Calculations on In$_4$P$_2$AsSb (space group P3m1) (-3% biaxial strain in the (0001) plane) with vdW-DF2 yield a V/N of 31 Å³/atom.
Calculations on VGe (space group P2$_1$3) with GGA-PBEsol yield a V/N of 14 Å³/atom.
Calculations on AgCuCdSnTe$_4$ (space group I$\bar{4}$) with MACE-MPA-0 (machine-learned potential) yield a V/N of 33 Å³/atom.
Calculations on alpha-B (space group R$\bar{3}$m) (+1.5% uniaxial strain along [11-20]) with GGA-PBEsol yield a V/N of 7 Å³/atom. Measurements on unstrained B (R-3m) find a volume of 7.32 Å³/atom (diffraction).
With HISS, we obtain for ZrTaFe$_2$ (space group P4/mmm) (remark: doubtful) a V/N of 17 Å³/atom.
Calculations on Ba2GaSi3 (space group Pmm2) with GGA-PBEsol yield a V/N of 25 Å³/atom.
With mBEEF, we obtain for Y$_2$HfTiN$_2$O$_4$ (space group C2) a V/N of 12 Å³/atom.
With HISS, we obtain for MoCd4 (space group Im-3m) a V/N of 29 Å³/atom.
Calculations on CrZnAl2 (space group I-4m2) with HSE (remark: doubtful: a missing or small moment may come from starting with too little spin, or none) yield a V/N of 13 Å³/atom.
Calculations on Ag$_2$PbO$_2$ (space group C2/c) with r²SCAN yield a V/N of 18 Å³/atom. As measured, it has a volume of 17.30 Å³/atom (diffraction).
Calculations on RbCdInF6 (space group P312) with SevenNet-l3i5 (machine-learned potential) yield a V/N of 20 Å³/atom.
With PET-OMat-S (machine-learned potential), we obtain for HgMg$_3$S$_2$Te$_2$ (space group R3m) a V/N of 29 Å³/atom.
Calculations on Zr$_3$TiV$_2$C$_6$ (space group P3m1) with PET-OMAD-S (machine-learned potential) yield a V/N of 11 Å³/atom.
With r²SCAN-L, we obtain for Sn$_2$GeSi$_9$ (space group P3m1) a V/N of 22 Å³/atom.
With vdW-DF2, we obtain for TiTe$_2$ (space group P6$_3$/mmc) a V/N of 32 Å³/atom. When TiTe2 (P-3m1) is measured, the volume is 26.76 Å³/atom (diffraction).
Calculations on W$_2$AlSi$_3$ (space group P4mm) with r²SCAN yield a V/N of 14 Å³/atom.